Computed values

B$_{2}$Ga$_{2}$Al$_{3}$P$_{7}$ (R3m)
functional: optB88-vdW
computed band gap: 1.06 eV

Ga2GeS (I-42d)
functional: LDA
computed band gap: 0.46 eV

wurtzite CdTe (P63mc), +2% biaxial strain in the (11-20) plane
functional: HSE06
computed band gap: 1.33 eV
experimental value: CdTe (P63mc): band gap = 1.47 eV (film, UV-Vis absorption)

RhClI2 (C2/m)
functional: r2SCAN+D3(BJ)-ATM
computed band gap: 1.10 eV

Li$_{2}$LaAlO$_{4}$ (I$\bar{4}$2m), (110)-plane biaxial strain: +2.4%
functional: PBE0
computed band gap: 7.15 eV

B6P2AsSb3 (P3m1)
functional: AM05
remark: doubtful: the gap is so narrow that the bands may be crossed or inverted
computed band gap: 0.09 eV

Rb$_{2}$SBr$_{6}$ (Fm$\bar{3}$m)
functional: HSE06
computed band gap: 2.36 eV

AgBS$_{2}$ (I$\bar{4}$2d), (001)-plane biaxial strain: -1%
functional: HSE06
computed band gap: 3.00 eV

CaAuPdGe$_{2}$ (I$\bar{4}$m2)
functional: SG4
computed band gap: 0.00 eV

Pb$_{2}$SnBr$_{6}$ (R$\bar{3}$m), at p = 1 GPa
functional: HSE06
computed band gap: 2.76 eV

BeZnSe$_{2}$ (P3m1)
functional: RS-DDH
computed band gap: 3.41 eV

Sc$_{2}$InAlN$_{4}$ (Pm), under uniaxial strain of +2% in the [010] direction
functional: DSH
computed band gap: 3.13 eV

V6SnGe (Pm-3)
functional: HSE06
computed band gap: 0.00 eV

YAgZnAl$_{2}$ (I4mm)
functional: HSE12s
computed band gap: 0.00 eV

HfSiCSn (R3m), lattice parameters set to GeSiCSn values
functional: HSE06
computed band gap: 0.00 eV

F (R$\bar{3}$m)
functional: r2SCAN+D3(BJ)
remark: doubtful: two programs disagree under rVV10
computed band gap: 3.51 eV

InGaSe$_{2}$ (R3m)
functional: sX-LDA
computed band gap: 0.00 eV

Li2MgZnAs2 (P-4m2)
functional: LC-ωPBE
computed band gap: 5.72 eV

ZnGeP$_{2}$ (C222)
functional: r2SCAN+SOC
computed band gap: 0.43 eV
experimental value: ZnGeP2 (chalcopyrite, I-42d): band gap = 2.2 eV (0 K, direct)

Na$_{6}$OSe$_{2}$ (P$\bar{3}$m1)
functional: HSE06
computed band gap: 2.49 eV

CsK$_{2}$Cu$_{3}$As$_{2}$ (R$\bar{3}$m), at p = 8 GPa
functional: r2SCAN+SOC
computed band gap: 0.66 eV

SrAuZnGa$_{2}$ (I$\bar{4}$m2)
functional: vdW-DF-cx
computed band gap: 0.00 eV

V2NSb (P63/mmc), on the lattice of V2NAs
functional: PBEsol+DMFT
computed band gap: 0.00 eV

RuAl3 (Pmmn), on the lattice of AgAl3
functional: PBEsol
computed band gap: 0.00 eV